How well do first-principles methods describe C20H17N3O3 (P1)?

Volume. Calculations give 9.529 Å³/atom with rVV10, 10.2 Å³/atom with MACE-MPA-0+D3(BJ) (machine-learned potential), 9.47 Å³/atom with r2SCAN+D3(BJ), 9.738 Å³/atom with HSE06+D3 and 9.39 Å³/atom with r2SCAN+rVV10. In the lab it is 10.45 Å³/atom (293 K, diffraction).